Ti4V3 (space group No. 11); r2SCAN meta-GGA; largest spin magnetic moment in an atom-centered sphere: 2.06 Bohr magnetons
RbLiMnTe2 (space group No. 119); r2SCAN+rVV10; largest spin magnetic moment in an atom-centered sphere: 4.31 Bohr magnetons
Ag3PdF6 (space group Fmmm); r2SCAN meta-GGA; largest spin magnetic moment in an atom-centered sphere: 0.69 Bohr magnetons
Cs2US3 (space group C2/m); r2SCAN+rVV10; largest spin magnetic moment in an atom-centered sphere: 1.92 Bohr magnetons
MnGeAsO (space group No. 129); r2SCAN+rVV10; largest spin magnetic moment in an atom-centered sphere: 3.08 Bohr magnetons
CsLuMnO3 (space group Cmcm); r2SCAN+U; largest spin magnetic moment in an atom-centered sphere: 3.79 Bohr magnetons
GdPt2Si2 (space group No. 129); r2SCAN meta-GGA; largest spin magnetic moment in an atom-centered sphere: 7.09 Bohr magnetons
Y3Co4Ga4 (space group No. 217); r2SCAN meta-GGA; largest spin magnetic moment in an atom-centered sphere: 1.21 Bohr magnetons; energy of the lowest competing magnetic order relative to the lowest altermagnetic order: -1.1 meV per magnetic atom
Nb2CrRh9 (space group No. 123); r2SCAN meta-GGA; largest spin magnetic moment in an atom-centered sphere: 2.67 Bohr magnetons
Rb3BiNp2O9 (space group P-3m1); r2SCAN+U; largest spin magnetic moment in an atom-centered sphere: 1.11 Bohr magnetons
NiGaIO6 (space group No. 163); r2SCAN meta-GGA; largest spin magnetic moment in an atom-centered sphere: 1.70 Bohr magnetons; splitting between spin-up and spin-down bands averaged over the top 1 eV of filled states: 0.019 eV; average spin splitting in the lowest 1 eV of unoccupied states: 0.029 eV; energy of the lowest competing magnetic order relative to the lowest altermagnetic order: 3.9 meV per magnetic atom
CoNb4Se8 (space group P63/mmc); r2SCAN meta-GGA; largest spin magnetic moment in an atom-centered sphere: 2.09 Bohr magnetons; splitting between spin-up and spin-down bands averaged over the top 1 eV of filled states: 0.019 eV; average spin splitting in the lowest 1 eV of unoccupied states: 0.014 eV; largest transport spin polarization: 0.0 %; energy of the lowest competing magnetic order relative to the lowest altermagnetic order: 14 meV per magnetic atom; vs measured: ordered moment 1.374 μB (2x2 ordered Co-intercalated 2H-NbSe2, for Co, 5.6 K, single crystal neutron diffraction)
AgNiCo4S8 (space group F-43m); r2SCAN meta-GGA; largest spin magnetic moment in an atom-centered sphere: 1.03 Bohr magnetons
LaUCl6 (space group No. 174); r2SCAN+U; largest spin magnetic moment in an atom-centered sphere: 2.78 Bohr magnetons
FeS2O6 (space group P-1); r2SCAN+U; largest spin magnetic moment in an atom-centered sphere: 3.47 Bohr magnetons
Ba2Ir3O9 (space group No. 197); r2SCAN meta-GGA; largest spin magnetic moment in an atom-centered sphere: 0.33 Bohr magnetons
VFe11Si4 (space group R-3m); r2SCAN meta-GGA; largest spin magnetic moment in an atom-centered sphere: 2.70 Bohr magnetons
TiV2Ga2 (space group No. 127); r2SCAN meta-GGA; largest spin magnetic moment in an atom-centered sphere: 1.39 Bohr magnetons; energy of the lowest competing magnetic order relative to the lowest altermagnetic order: -13 meV per magnetic atom
CaIr2O6 (space group No. 162); r2SCAN meta-GGA; largest spin magnetic moment in an atom-centered sphere: 0.73 Bohr magnetons
C12H8MnN2Se3Sn (space group No. 2); r2SCAN+rVV10; largest spin magnetic moment in an atom-centered sphere: 4.10 Bohr magnetons
Co(H2SeO3)2Cl2·2H2O (space group No. 14); r2SCAN+U+rVV10; largest spin magnetic moment in an atom-centered sphere: 2.61 Bohr magnetons; energy of the lowest competing magnetic order relative to the lowest altermagnetic order: -1.2 meV per magnetic atom
LiEu2Ge3 (space group No. 58); r2SCAN meta-GGA; largest spin magnetic moment in an atom-centered sphere: 6.83 Bohr magnetons; energy of the lowest competing magnetic order relative to the lowest altermagnetic order: -7.5 meV per magnetic atom
GdYO2Te (space group No. 107); r2SCAN meta-GGA; largest spin magnetic moment in an atom-centered sphere: 6.85 Bohr magnetons
Y6Fe2Pd (space group No. 71); r2SCAN meta-GGA; largest spin magnetic moment in an atom-centered sphere: 2.46 Bohr magnetons